CaMg2Sb2 (space group P-3m1); SevenNet-l3i5+D3(BJ) (machine-learned potential); stiffness matrix element C44: 22.58 GPa; Poisson's ratio from the Hill-averaged bulk and shear moduli: 0.298; v_L (polycrystal): 4.202 km/s; aggregate shear-wave velocity V_S: 2.254 km/s; Debye temperature from elastic constants: 248.1 K; vs experiment: longitudinal speed of sound 4.33 km/s (polycrystal), transverse speed of sound 2.716 km/s (polycrystal)
NbSb2W (space group P-6m2); MACE-MPA-0 (machine-learned potential) (remark: doubtful: it relaxed to a cell whose proportions differ from the given one's by over 8%); stiffness matrix element C44: 131.9 GPa; Poisson's ratio from the Hill-averaged bulk and shear moduli: 0.322; v_L (polycrystal): 4.638 km/s; aggregate shear-wave velocity V_S: 2.377 km/s; Debye temperature from elastic constants: 291.6 K
Sn2Ge5C (space group R3m); GFN1-xTB (tight binding); stiffness matrix element C44: 23.26 GPa; Poisson's ratio from the Hill-averaged bulk and shear moduli: 0.351; calculated Vickers hardness (empirical relation): 3.542 GPa; v_L (polycrystal): 4.265 km/s; aggregate shear-wave velocity V_S: 2.043 km/s; Debye temperature from elastic constants: 241.8 K
ordered Sn0.2Si0.8C (space group R3m); PET-MAD-S 1.6 (machine-learned potential); stiffness matrix element C44: 124.5 GPa; Poisson's ratio from the Hill-averaged bulk and shear moduli: 0.195; calculated Vickers hardness (empirical relation): 22.40 GPa; v_L (polycrystal): 9.642 km/s; aggregate shear-wave velocity V_S: 5.935 km/s; Debye temperature from elastic constants: 864.3 K
fluorite-type Ga2Pt; DFT (PBEsol); stiffness matrix element C44: 29.21 GPa
Li2VSbO6 (space group P4/m); PET-OMat-S (machine-learned potential); stiffness matrix element C44: 76.58 GPa
Ga2AlN3 (space group P3m1); SevenNet-0 (machine-learned potential); stiffness matrix element C44: 78.79 GPa; Poisson's ratio from the Hill-averaged bulk and shear moduli: 0.289; calculated Vickers hardness (empirical relation): 13.90 GPa; v_L (polycrystal): 7.818 km/s; aggregate shear-wave velocity V_S: 4.258 km/s; Debye temperature from elastic constants: 629.0 K
BiLiO3 (space group R-3); DFT (PBE); stiffness matrix element C44: 1.10 GPa
CHfN2Zr2 (space group I4mm); MACE-MPA-0 (machine-learned potential); stiffness matrix element C44: 146.0 GPa; Poisson's ratio from the Hill-averaged bulk and shear moduli: 0.239; v_L (polycrystal): 7.284 km/s; aggregate shear-wave velocity V_S: 4.265 km/s; Debye temperature from elastic constants: 611.0 K
Pd (space group Fm-3m); LAK; stiffness matrix element C44: 44.10 GPa; Poisson's ratio from the Hill-averaged bulk and shear moduli: 0.411; v_L (polycrystal): 3.889 km/s; aggregate shear-wave velocity V_S: 1.510 km/s; Debye temperature from elastic constants: 200.8 K; vs experiment: C44 71.7 GPa (single crystal, 300 K, adiabatic), Poisson's ratio 0.39 (fcc), longitudinal speed of sound 4372 m/s (polycrystal, 293 K), transverse speed of sound 1900 m/s, or 1.9 km/s (fcc), Debye temperature 275 K (fcc, 298 K, calorimetric)
GaN3Sc2 (space group P-3m1); SevenNet-0 (machine-learned potential); stiffness matrix element C44: 88.34 GPa
ordered GeSe0.5Te0.5 (space group P4/mmm), at p = 1.5 GPa; DFT (PBEsol); stiffness matrix element C44: 26.72 GPa; Poisson's ratio from the Hill-averaged bulk and shear moduli: 0.217; v_L (polycrystal): 4.500 km/s; aggregate shear-wave velocity V_S: 2.705 km/s; Debye temperature from elastic constants: 312.4 K
CrLi2Te2 (space group P-4m2); PET-OMat-S (machine-learned potential); stiffness matrix element C44: 4.30 GPa; Poisson's ratio from the Hill-averaged bulk and shear moduli: 0.363; v_L (polycrystal): 2.782 km/s; aggregate shear-wave velocity V_S: 1.291 km/s; Debye temperature from elastic constants: 145.0 K
CuO5Zn4 (space group R3m); MACE-MPA-0 (machine-learned potential); stiffness matrix element C44: 26.08 GPa
Mn2ZrGeO6 (space group R3); rigid-ion Morse (force field); stiffness matrix element C44: 105.4 GPa; Poisson's ratio from the Hill-averaged bulk and shear moduli: 0.286; v_L (polycrystal): 7.669 km/s; aggregate shear-wave velocity V_S: 4.197 km/s; Debye temperature from elastic constants: 623.2 K
ordered MgS0.8Se0.2 (space group R3m); PET-MAD-S 1.6 (machine-learned potential); stiffness matrix element C44: 17.31 GPa; Poisson's ratio from the Hill-averaged bulk and shear moduli: 0.341; v_L (polycrystal): 5.922 km/s; aggregate shear-wave velocity V_S: 2.909 km/s; Debye temperature from elastic constants: 340.1 K